Simulation summary

Compound  Space group  System  Method  Calculated band-gap energy [eV]  experiment
YGaAl2N4  P3m1  -  GW (G0W0@PBE)  2.9  -
Li4SrN2  I4_1/amd  -  GGA-PBEsol  1.0  -
NbSn2  Fddd  uniaxially strained by +2.4% along [001]  vdW-DF2  0.0  unstrained NbSn2 (Fddd): band gap 0 eV (a metal, no gap)
paraelectric lithium niobate  R-3c  -  HSE06@PBE  4.4  LiNbO3 (trigonal, R3c): band gap 4.0 eV